DFT results

When Al₄MoTi in No. 38 is calculated with DFT-PBE, the theoretical band gap is 0.00 eV.

In experiments on InTe (P63/mmc), the band gap is 1.8 eV (film, 2 layers, scanning tunnelling spectroscopy). When InTe in No. 194 is calculated with DFT (LDA) (remark: doubtful: the gap is so narrow that the bands may be crossed or inverted), the theoretical band gap is 0.14 eV.